First-principles data

LDA gives AsIn3P2 (space group Cm, no. 8) (Cm ordered phase, 39% dissimilar pairs) (remark: doubtful: the gap is so narrow that the bands may be crossed or inverted) a calculated Eg^dir of 0.063 eV. GGA-PBE gives Ca4AsSbO (space group I4mm) a calculated Eg^dir of 1.256 eV. r2SCAN+D4 predicts that AlInO3 (space group R3c, no. 161) (-1% biaxial strain parallel to (0001)) has a calculated Eg^dir of 2.981 eV. r²SCAN gives BaTiO3 (space group Amm2) (-2% biaxial strain in the (100) plane) a calculated Eg^dir of 2.625 eV. Measurements on unstrained BaTiO3 (tetragonal, P4mm) find a smallest direct gap of 3.05 eV (single crystal, 298 K, from k^2 extrapolation, optical absorption edge). r²SCAN predicts that InN4Sc2Y (space group I-4m2, no. 119) (-0.75% biaxial strain parallel to (001)) has a calculated Eg^dir of 1.159 eV. HSE06@PBE predicts that ordered Si0.25Ge0.75O2 (space group C2, no. 5) ((010) in-plane biaxial strain of -2.4%, no out-of-plane cell relaxation) has a calculated Eg^dir of 5.515 eV. GGA-PBEsol gives ordered HfS1.75Te0.25 (space group R3m, no. 160) (remark: doubtful: the gap is so narrow that the bands may be crossed or inverted) a calculated Eg^dir of 0.089 eV. PBE+D3(BJ) gives sphalerite-type cadmium selenide (-1.5% biaxial strain parallel to (111)) a calculated Eg^dir of 0.521 eV. As measured, unstrained CdSe (zincblende, F-43m) has a band gap of 1.7 eV (300 K). HSE06@PBE predicts that BaSrHf2O6 (space group P4/mmm) (+2% biaxial strain in the (001) plane) has a calculated Eg^dir of 5.518 eV. LDA gives O4TeTi (space group Cmmm, no. 65) a calculated Eg^dir of 0.903 eV. MS2 predicts that rock-salt InN (space group Fm-3m) (remark: doubtful: the gap is so narrow that the bands may be crossed or inverted) has a calculated Eg^dir of 0.942 eV. When InN (P63mc) is measured, the band gap is 0.7 eV (photoluminescence). r2SCAN+rVV10 gives CuN2Sb (space group I-42d, no. 122) (remark: doubtful: the gap is so narrow that the bands may be crossed or inverted) a calculated Eg^dir of 0.049 eV. HSE gives BaSrHfTiO6 (space group F-43m) a calculated Eg^dir of 3.974 eV. GGA-PBEsol predicts that magnesium oxide ((001) in-plane biaxial strain of -2.4%, no out-of-plane cell relaxation) has a calculated Eg^dir of 4.862 eV. In experiments on unstrained MgO (Fm-3m), the band gap is 7.8 eV (direct). HSE06@PBE gives spinel germanium nitride a calculated Eg^dir of 3.389 eV. HSE06@PBE gives ordered ZnTe0.75S0.25 (space group P-43m, no. 215) (-1.6% biaxial strain parallel to (001)) a calculated Eg^dir of 1.947 eV.